DFT results

Compound, Space group, Case, Theory, Remark, Result, measured
rock-salt SnAs, Fm-3m, "(001) surface, 8.6 Å film", DFT-PBE, doubtful: it includes the strain energy of another functional's geometry, surface energy γ 0.41 J/m^2, -
LaPt₃Si, "Pmm2, orthorhombic", "gallium substituting for silicon (Ga_Si), 1-in-6 replacement", DFT-r2SCAN, -, electronic DOS in a window of about ±0.4 eV centered on the Fermi energy 0.461 states/eV per atom, -
rhombohedral graphite (C), R-3m, "neutral H interstitial, under -0.75% of biaxial strain in the (0001) plane, 32-atom cell", rev-vdW-DF2, doubtful, total spin magnetic moment of the cell 0.407 μ_B; highest spin moment of any atom 0.031 μ_B, -
WRuO₄ (100) surface, "Cmmm, orthorhombic", 10.1 Å thick layer, DFT-PBEsol, -, electronic DOS in a window of about ±0.2 eV centered on the Fermi energy 0.604 states/eV per atom, -
HfB2, -, "(11-20) film, about 8 Å thick, with Lu for the outermost Hf", WC, -, vacuum work function 3.27 eV, -
InGa₂AlO₆, "R3, rhombohedral", "titanium substituting for indium (Ti_In), 1-in-4 replacement", DFT-PBEsol, -, substitution energy -2.65 eV, -
Ba₃Zr₂Nb₂O₁₂, "R3̄m, rhombohedral", -, DFT-PBEsol, -, heat of formation -3.16 eV/atom, -
fluorite-type niobium dihydride, "Fm3̄m, cubic", "neutral niobium vacancy defect (Vac_Nb), supercell of 48 atoms", DFT-PBEsol, -, electronic DOS in a window of about ±0.4 eV centered on the Fermi energy 0.363 states/eV per atom, -
Al₄NAs₂P, "Pmm2, orthorhombic", -, DFT-PBEsol, -, theoretical band gap 0.74 eV, -
HfZrSi₂, "Pmc2₁, orthorhombic", -, DFT-PBEsol, -, heat of formation -0.96 eV/atom, -
Ga₃Ge₂, "R3̄m, rhombohedral", "neutral gallium vacancy defect (Vac_Ga) (next to 6 Ga and 6 Ge), 35-atom simulation cell, Ga-rich chemical potentials", RPBE, doubtful: it includes the strain energy of another functional's geometry, E_f -0.15 eV, -
Al₄As₃P, "P4̄3m, cubic", -, DFT-PBEsol, doubtful: it includes the strain energy of another functional's geometry, AlAs–AlP mixing energy (F4̄3m endmembers as reference) 4.763 meV per atom, -
MoSSe, "P3̄m1, trigonal", "two-dimensional crystal, 3 monolayers", DFT-r2SCAN, -, theoretical min. direct gap 1.722 eV, -
FeB-type zirconium monogermanide, -, -, DFT-PBEsol, -, theoretical band gap 0.00 eV, "band gap 0 eV (metallic, no gap)"
Ge₂N₂O (010) surface, "Cmc2₁, orthorhombic", 8.8 Å thick layer, SevenNet-l3i5 (machine-learned potential), -, surface energy γ 1.58 J/m^2, -
SnGeSeTe (112̄0) surface, "R3m, rhombohedral", 6.4 Å thick layer, vdW-DF-C09, doubtful: it includes the strain energy of another functional's geometry, surface energy γ 0.59 J/m^2, -
matlockite-type SrFCl, P4/nmm, "(100) surface, 4.2 Å film", MACE-MPA-0 (machine-learned potential), -, surface energy γ 0.19 J/m^2, -
La₃YO₆, "P3m1, trigonal", "arsenic substituting for oxygen (As_O) (site 4 of 6), 1-in-18 replacement", DFT-PBEsol, -, cell parameter a 3.933 Å; cell parameter along the c axis 12.23 Å; mean dopant-site bond length (CN = 4) 2.818 Å; atomic volume change ΔΩ/Ω_0 6.903 %, -
Ti₃Ta₃C₄Si₂, "P3m1, trigonal", "hafnium substituting for tantalum (Hf_Ta) (site 3 of 3), 1-in-12 replacement", DFT-PBE, -, electronic DOS in a window of about ±0.4 eV centered on the Fermi energy 0.362 states/eV per atom, -
HfTi2VO8, P2/m, -, DFT-PBEsol, -, theoretical width of the largest electronic gap close to E_F 1.041 eV; theoretical energy gap between occupied and unoccupied states 0.000 eV, -
L12 titanium trialuminide, "Pm3̄m, cubic", -, DFT-PBE, -, electronic DOS in a window of about ±0.4 eV centered on the Fermi energy 0.546 states/eV per atom; ħω_p (directional average) 5.894 eV; mean ρ_0 × λ over crystal directions 9.311 10⁻¹⁶ Ω m², -
Sn₃GeSi₂N₈, "Pm, monoclinic", "niobium substituting for tin (Nb_Sn) (site 1 of 3), 1-in-6 replacement", MACE-MPA-0 (machine-learned potential), -, substitution energy -1.81 eV, -
GeSiO₄ (010) surface, "Cmmm, orthorhombic", 15.3 Å thick layer, PBE+D3(BJ), doubtful: it includes the strain energy of another functional's geometry, surface energy γ 1.35 J/m^2, -
Ga₂PAs, "Pm, monoclinic", -, DFT-r2SCAN, -, theoretical band gap 1.59 eV, "Ga2PAs (alloy, F-43m): band gap 2.0 eV (300 K)"